First-principles data

[r2SCAN] rhombohedral AgAlS₂ (R3̄m, rhombohedral): V/N = 19.6 Å³/atom [lab value: AgAlS2 (P3m1): volume 18.14 Å³/atom (diffraction)]